| compound | symmetry | case | experiment | functional | remark | volume [Å³ per atom] |
|---|---|---|---|---|---|---|
| Ga<sub>4</sub>Si<sub>2</sub>TeSe | #82 | at 2 GPa | - | r²SCAN | - | 24 |
| Zr6Co4AgAu | I4/mmm | - | - | HSE | - | 17 |
| Ca<sub>3</sub>Ni<sub>8</sub>In | #160 | - | - | GGA-PBEsol | - | 14 |
| MgNi<sub>2</sub>Ga | #123 | - | - | GGA-PBEsol | - | 13 |
| full-Heusler MnCo<sub>2</sub>Al | - | -1.6% biaxial strain in the (110) plane | - | MACE-MPA-0 (machine-learned potential) | - | 11 |
| SbAsTe<sub>3</sub> | #1 | - | - | r²SCAN | - | 34 |
| Ba<sub>2</sub>TaTiO<sub>6</sub> | #123 | - | - | MACE-MPA-0 (machine-learned potential) | - | 14 |
| RhCo<sub>6</sub>Al | #187 | - | - | r²SCAN | - | 11 |
| orthorhombic PdSi | - | at 3 GPa | PdSi (Pnma) at ambient pressure: volume 14.65 Å³/atom (diffraction) | OFR2 | - | 14 |
| Ti<sub>2</sub>PSn | #194 | - | - | r²SCAN | - | 18 |
| C<sub>5</sub>H<sub>16</sub>N<sub>2</sub>O<sub>10</sub>P<sub>2</sub> | #2 | at 2 GPa | C5H16N2O10P2 (P-1) at ambient pressure: volume 8.76 Å³/atom (193 K, diffraction) | optPBE-vdW | doubtful: the cell isn't fully relaxed | 8 |
| VFe<sub>2</sub>Ni<sub>5</sub> | #139 | - | - | PET-OMat-S (machine-learned potential) | - | 11 |
| HfFeNi<sub>6</sub> | #123 | +1% uniaxial strain along [001] | - | CHGNet 0.3.0 (machine-learned potential) | - | 12 |
| rock-salt CaS | #225 | - | volume 23.03 Å³/atom (diffraction) | AM05 | - | 23 |
| MgIrRhAl | #216 | +2% biaxial strain in the (001) plane | - | DFT-LDA | - | 14 |
| C15 LaAl<sub>2</sub> | - | - | - | HSE | - | 23 |
| Pu | #139 | - | Pu (P21/m): volume 20.04 Å³/atom (diffraction) | AM05 | - | 18 |
| rock-salt CdO | - | -1.5% uniaxial strain along [001] | unstrained CdO (Fm-3m): volume 12.94 Å³/atom (diffraction) | vdW-DF3-opt2 | - | 13 |
| BaPdGa | P21/c | - | - | HISS | - | 28 |
| BeZn<sub>4</sub>Se<sub>2</sub>Te<sub>3</sub> | #160 | - | - | SevenNet-0 (machine-learned potential) | - | 26 |
| Ta<sub>2</sub>Co | #140 | - | volume 15.49 Å³/atom (diffraction) | PET-MAD-S 1.6 (machine-learned potential) | - | 15 |
| ZrHg2Sb | I-4m2 | -1.6% biaxial strain in the (001) plane | - | SCAN+rVV10 | - | 21 |
| Pd5Ag | C2/m | - | - | PET-OMat-S (machine-learned potential) | - | 16 |
| Sc<sub>3</sub>NiCu<sub>2</sub>Al<sub>3</sub> | #189 | - | - | GGA-PBEsol | - | 16 |
| Pb6STe5 | C2/m | -2% biaxial strain in the (010) plane | - | r²SCAN | - | 33 |
| ZrTiSe<sub>3</sub>Te | #8 | at 3 GPa | - | rev-vdW-DF2 | - | 23 |
| MgCdCoAs2O8 | P1 | -0.8% biaxial strain in the (001) plane | - | MACE-MPA-0 (machine-learned potential) | - | 13 |
| ScZr4TiSi4 | P4/m | - | - | PET-OMat-S (machine-learned potential) | - | 18 |
| PdSiTe | #29 | - | - | PET-MAD-S 1.6 (machine-learned potential) | - | 20 |
| RuSn2 | Fm-3m | - | RuSn2 (I4/mcm): volume 19.37 Å³/atom (diffraction) | PET-MAD-S 1.6 (machine-learned potential) | - | 21 |
| CuIn<sub>3</sub> | #221 | - | - | r²SCAN | - | 22 |
| stannite Cu<sub>2</sub>ZnGeSe<sub>4</sub> | #121 | +2% uniaxial strain along [110] | unstrained Cu2ZnGeSe4 (I-42m): volume 21.73 Å³/atom (diffraction) | GGA-PBEsol | - | 22 |